First-principles data

## HfZrPtS6 (space group P3m1), neutral S vacancy (site 3 of 6), 36-atom cell
r2SCAN+D3(BJ) results
average outward displacement of the defect's nearest neighbors: 0.056 Å
greatest distance moved by any host atom: 0.057 Å

## ordered Cs0.5Rb0.5YSe2 (space group P-6m2, no. 187), neutral Se vacancy (V_Se) (site 2 of 2), 32-atom supercell, elemental reference states
DFT-r2SCAN results
ΔEf: 5.0 eV

## IrIn2O6 (iridium indium oxide) (space group P42/mnm, no. 136), (001) face, 9.8 Å slab
r2SCAN+D3(BJ) results
valence band maximum below the vacuum level: 4.7 eV

## Ag-Sn compound AgSn5 (space group Fmmm, no. 69), neutral Sn vacancy (V_Sn) (10-fold site), Ag-rich limit, 24-atom supercell
DFT (LDA) results
remark: doubtful: it includes the strain energy of another functional's geometry
ΔEf: 0.7 eV

## Ta-Co-Al compound Ta2CoAl3 (space group P63/mmc, no. 194)
DFT-PBEsol results
cell parameter a: 5.063 Å
unit cell dimension c: 7.769 Å
crystal density: 9.661 g/cm3
average nearest-neighbour interatomic distance: 2.563 Å
shortest interatomic distance: 2.432 Å

## (110) Y3CTe surface (space group Cmcm, no. 63), 14.6 Å slab
PET-MAD-S 1.6 (machine-learned potential) results
γ_surf: 1.2 J/m^2

## AuSn3Sb (gold tin antimonide) (space group P1, no. 1)
DFT-r2SCAN results
D(E) averaged from about 0.4 eV below to about 0.4 eV above EF: 0.424 states/eV per atom

## Hf5C3Sn2 (space group C2/m)
DFT-PBEsol results
D(E) averaged from about 0.4 eV below to about 0.4 eV above EF: 0.270 states/eV per atom

## Mn2FeTaO6 (manganese iron tantalum oxide) (space group R3, no. 146), Ag incorporated on the Mn sublattice (Ag_Mn) (site 1 of 2), on 1 of 8 sublattice sites
r2SCAN+rVV10 results
net spin magnetisation per cell: 16 Bohr magnetons
maximum local spin moment: 4.277 Bohr magnetons

## In-Sn compound In7Sn2 (space group P-31m, no. 162), Pb incorporated on the Sn sublattice (Pb_Sn), on 1 of 6 sublattice sites
PET-MAD-S 1.6 (machine-learned potential) results
ΔE_sub: -0.2 eV

## Nb-Co compound NbCo5 (space group F-43m, no. 216), neutral B interstitial (B_i), Nb-rich limit, 24-atom supercell
PET-OMat-S (machine-learned potential) results
ΔEf: 0.0 eV

## wolframite-type TaGaO4, Se incorporated on the Ga sublattice (Se_Ga), on 1 of 4 sublattice sites
DFT-HSE06 results
calculated widest DOS gap near the Fermi level EF: 1.890 eV
calculated HOMO-LUMO gap: 1.766 eV
net spin magnetisation per cell: 1 Bohr magnetons
measured: undoped TaGaO4 (P2/c): band gap = 4.61 eV (powder, diffuse reflectance)